In the lab, undoped Ag2ZnSiS4 (monoclinic, Pc) shows a band gap of 3.28 eV (direct). According to DFT-PBEsol, Mg substituting for Ag (site 1 of 2) in Ag2ZnSiS4 in Pc (1 in 8) has a calculated largest Eg near the Fermi energy of 1.637 eV and a calculated energy gap between occupied and unoccupied states of 0.000 eV.
Measurements on undoped Sb2Se3 (orthorhombic, Pnma) find a band gap of 1.2 eV. At the DFT-HSE06 level, P_{Se} (site 3 of 3) in Sb₂Se₃ in P2₁/m, No. 11 (1 in every 24 substituted) (remark: doubtful: the cells may differ in a second way, such as a distortion that only some of them made, so their differences needn't come from the stated change) shows a calculated largest Eg near the Fermi energy of 0.835 eV.
According to DFT-PBEsol, S_{Se} in Al₂GeSe in I4̄2d, No. 122 (1 in every 10 substituted) has a calculated largest Eg near the Fermi energy of 1.091 eV and a calculated energy gap between occupied and unoccupied states of 1.091 eV.
According to rev-vdW-DF2, Sn_{Sb} (next to 4 Al) in Al₄GaAs₂Sb₃ in Cm, No. 8 (1 in every 18 substituted) has a calculated largest Eg near the Fermi energy of 0.659 eV and a calculated energy gap between occupied and unoccupied states of 0.000 eV.
At the HSEsol level, V_{S}⁰ in a sheet of SiS (48-atom supercell) shows a calculated largest Eg near the Fermi energy of 0.971 eV and a calculated energy gap between occupied and unoccupied states of 0.971 eV.
At the DD-r2SCANH level, Al₄In₃ScN₈ in C2, No. 5 shows a calculated largest Eg near the Fermi energy of 3.556 eV and a calculated energy gap between occupied and unoccupied states of 3.556 eV.
According to vdW-DF2, Pb₅SSe₃Te in I4mm, No. 107 has a calculated largest Eg near the Fermi energy of 0.560 eV and a calculated energy gap between occupied and unoccupied states of 0.560 eV.
Experiment gives KTaO3 (Pm-3m) a band gap of 3.5 eV (n-type). According to HISS, P substituting for O in KTaO3 in Pm-3m (1 in 24) (remark: doubtful) has a calculated largest Eg near the Fermi energy of 1.526 eV.
According to DFT-r2SCAN, V_{N}⁰ (site 1 of 2) in La₃Si₂N₃O₄ in I4̄m2, No. 119 (48-atom supercell) has a calculated largest Eg near the Fermi energy of 0.528 eV and a calculated energy gap between occupied and unoccupied states of 0.000 eV.
According to N12-SX, ZrS₂I₂ in C2/m, No. 12 has a calculated largest Eg near the Fermi energy of 2.222 eV and a calculated energy gap between occupied and unoccupied states of 2.222 eV.
At the DFT-HSE06 level, V_{O}⁰ (next to 1 In) in InBa₂O₃Br in P4/nmm, No. 129 (28-atom supercell) shows a calculated largest Eg near the Fermi energy of 1.049 eV and a calculated energy gap between occupied and unoccupied states of 1.049 eV.
According to WC, AlGa₂As₃ in C2, No. 5 has a calculated largest Eg near the Fermi energy of 0.945 eV and a calculated energy gap between occupied and unoccupied states of 0.945 eV.
According to DFT-PBEsol, Ta_{W} in K₃HWOS₄ in Pmn2₁, No. 31 (1 in every 4 substituted) has a calculated largest Eg near the Fermi energy of 2.338 eV and a calculated energy gap between occupied and unoccupied states of 0.000 eV.
According to DFT-HSE06, SnAu₂Cs₂S₄ in C2/c, No. 15 has a calculated largest Eg near the Fermi energy of 3.186 eV and a calculated energy gap between occupied and unoccupied states of 3.186 eV.
According to mBEEF, thortveitite (Sc₂Si₂O₇) has a calculated largest Eg near the Fermi energy of 5.069 eV and a calculated energy gap between occupied and unoccupied states of 5.069 eV.
According to DD-r2SCANH, W_{Ge} (site 2 of 3) in triclinic CaGe₂O₅ (1 in every 12 substituted) (remark: doubtful) has a calculated largest Eg near the Fermi energy of 3.043 eV.
At the DFT-r2SCAN level, AlYO₃ in R3̄c, No. 167 shows a calculated largest Eg near the Fermi energy of 5.665 eV and a calculated energy gap between occupied and unoccupied states of 5.665 eV.
At the DFT-r2SCAN level, Sn₃Ba₄O₁₀ in I4/mmm, No. 139 shows a calculated largest Eg near the Fermi energy of 2.198 eV and a calculated energy gap between occupied and unoccupied states of 2.198 eV.
At the PBE0-1/3 level, CuLa₃SiS₇ in P6₃, No. 173 shows a calculated largest Eg near the Fermi energy of 3.940 eV and a calculated energy gap between occupied and unoccupied states of 3.940 eV.
Measurements on undoped Bi4Si3O12 (I-43d) find an optical gap of 4.35 eV (single crystal, transmission cut-off wavelength). At the DD-PBE0 level, Te substituting for Si in Bi4Si3O12 in I-43d (1 in 6) shows a calculated largest Eg near the Fermi energy of 4.517 eV and a calculated energy gap between occupied and unoccupied states of 4.517 eV.
According to r2SCAN+rVV10, Sn₃TiS₆Se₂ in C2, No. 5 has a calculated largest Eg near the Fermi energy of 0.441 eV and a calculated energy gap between occupied and unoccupied states of 0.441 eV.
At the DFT-HSE06 level, antarcticite (CaH₁₂O₆Cl₂) shows a calculated largest Eg near the Fermi energy of 6.653 eV and a calculated energy gap between occupied and unoccupied states of 6.653 eV.
According to DFT-HSE06, N_{O} in GdRbO₂ in R3̄m, No. 166 (1 in every 14 substituted) (remark: doubtful) has a calculated largest Eg near the Fermi energy of 2.252 eV.
According to r2SCAN+rVV10, GeBi2S2Te2 in R3m has a calculated largest Eg near the Fermi energy of 0.965 eV and a calculated energy gap between occupied and unoccupied states of 0.965 eV.